| Compound | Space group | Theory | Remark | Result | experimental value |
|---|---|---|---|---|---|
| triclinic CsC$_4$O$_3$N$_2$H$_4$I | P$\bar{1}$, no. 2 | HSE06 | - | theoretical energy band gap 3.84 eV | - |
| hexagonal Sr$_3$Na$_3$SbP$_2$ | P$\bar{6}$2m, no. 189 | r²SCAN+rVV10 | - | energy separation between the two highest valence bands 0.22 eV | - |
| monoclinic TlMnSe$_2$O$_8$ | C2/m, no. 12 | r2SCAN | - | average atomic basin volume of thallium from Bader analysis 31.0 Å3; average atomic basin volume of manganese from Bader analysis 7.7 Å3; average atomic basin volume of selenium from Bader analysis 8.6 Å3; average atomic basin volume of oxygen from Bader analysis 15.9 Å3 | - |
| tetragonal VYO$_4$ | P4/nbm, no. 125 | r2SCAN | - | atomic volume 11.7 Å³ per atom | VYO4 (I41/amd): volume 13.28 Å³/atom (diffraction) |
| rhombohedral Ti$_2$CSb | R$\bar{3}$m, no. 166 | r2SCAN | - | minimum Ti–C interatomic distance 2.15 Å; minimum Ti–Sb interatomic distance 2.96 Å | - |
| BaSrMgZn | P4mm | r2SCAN | - | minimum Sr–Zn interatomic distance 3.36 Å; minimum Ba–Zn interatomic distance 3.54 Å; minimum Sr–Mg interatomic distance 3.62 Å | - |
| monoclinic TiCu$_2$Na$_2$Se$_4$ | C2/m, no. 12 | r2SCAN | - | magnitude of C$_Q$(Cu) 4.52 MHz; highest NQR transition frequency for Cu 2.27 MHz; Ti-site V$_{zz}$ -1.73 ×10²¹ V/m²; EFG asymmetry (Ti) 0.67; magnitude of C$_Q$(Ti) 10.3 MHz; highest NQR transition frequency for Ti 2.11 MHz | - |
| MnPt5Ge | P4/mmm | r2SCAN | - | average partial charge on manganese by Bader partitioning 1.15 e; average partial charge on platinum by Bader partitioning -0.39 e; average partial charge on germanium by Bader partitioning 0.80 e | - |
| tetragonal B2CaIrRu | No. 119 | r2SCAN | - | ΔE$_f$ -0.56 eV per atom | - |
| CsGeVCl6 | P312 | HSE06 | - | maximum absolute site-projected moment within V spheres 1.76 μB | - |
| Sr2CeCu2S5 | C2/m | r2SCAN | - | average electron effective mass 20.00 m_0 | - |
| monoclinic HoPr$_2$K$_3$O$_6$ | C2/m, no. 12 | r2SCAN | 4f levels left out | energy above the convex hull 10 meV atom⁻¹; crystallographic density D$_x$ 5.26 g/cc | - |
| tetragonal VCaSi$_4$O$_{10}$ | P4/ncc, no. 130 | r²SCAN+U shifted to the HSE06 gap | - | zero-frequency electronic refractive index 1.61; ε$_∞$ 2.60; real part of the complex refractive index at 589 nm 1.63; long-wavelength birefringence 0.019; birefringence at 589 nm 0.024; reciprocal dispersive power 54 | - |
| orthorhombic ZnHf$_6$C$_4$ | Cmcm, no. 63 | r2SCAN | - | Fermi-level density of states 0.29 per eV per atom | - |
| Y2Ni4CuP3 | P-4m2 | r2SCAN | - | average atomic basin volume of yttrium from Bader analysis 13.9 Å3; average atomic basin volume of nickel from Bader analysis 12.3 Å3; average atomic basin volume of copper from Bader analysis 12.6 Å3; average atomic basin volume of phosphorus from Bader analysis 17.1 Å3 | - |
| CaRuO3 | Cmcm | r²SCAN shifted to the HSE06 gap | - | zero-frequency electronic refractive index 2.68; ε$_∞$ 7.17; real part of the complex refractive index at 589 nm 2.70; long-wavelength birefringence 0.660; birefringence at 589 nm 0.861; photon energy hν at the 1 per micron onset of direct absorption 1.84 eV | - |
| tetragonal AlPd$_2$Sc | P4/mmm, no. 123 | r2SCAN | - | real part of the dielectric constant at a wavelength of 633 nm -5.8; ε$_2$ at 633 nm 6.9 | - |
| K2Zr7Cl18 | P-1 | r²SCAN+rVV10 | - | electron eff. mass (13° off the (100) normal) 2.4 m_0; effective electron mass at 21° to the [01$\bar{1}$] direction 6.7 m_0; effective electron mass at 14° to the [011] direction 16 m_0 | - |
| tetragonal GaNiY$_2$ | P4/mmm, no. 123 | r2SCAN | - | real part of the dielectric constant at a wavelength of 633 nm 0.97; ε$_2$ at 633 nm 18 | - |
| Ca2La2MgTi3O12 | P21/c | r2SCAN | - | effective electron mass in the c direction 0.59 m_0; m$_e$* along b 0.78 m_0 | - |
| C6H10NNaO9S | P-1 | r²SCAN+rVV10 | - | C24 1.9 GPa; C25 -3.0 GPa; C26 1.5 GPa; C34 -0.1 GPa; C35 -2.5 GPa; C36 -3.7 GPa | - |
| Ba2Ag5Zn3 | P-4m2 | r2SCAN | metallic, and in good metals electrons carry most of the heat | ratio of bulk modulus to shear modulus 3.72; longitudinal sound velocity v$_L$ 3.14 km s⁻¹; transverse wave speed c$_T$ 1.40 km s⁻¹; Debye velocity 1.58 km s⁻¹; θ$_{Debye}$ 164 K; minimum phonon thermal conductivity 0.40 W m-1 K-1 | - |
| cubic MnCr$_2$V | F$\bar{4}$3m, no. 216 | r2SCAN | - | B$_0$ 101 GPa | - |
| rocksalt KBr | Fm$\bar{3}$m, no. 225 | r²SCAN+rVV10 | - | band gap pressure coefficient 169 meV/GPa; theoretical volume deformation potential of the band gap a$_V$ -2.98 eV; theoretical logarithmic volume derivative of the minimum direct bandgap -2.98 eV; bulk modulus 17.6 GPa | pressure slope of the gap 180 meV/GPa (NaCl structure, from shift of lowest exciton absorption peak, up to 3 kbar, UV absorption under pressure), bulk modulus 15 GPa (adiabatic) |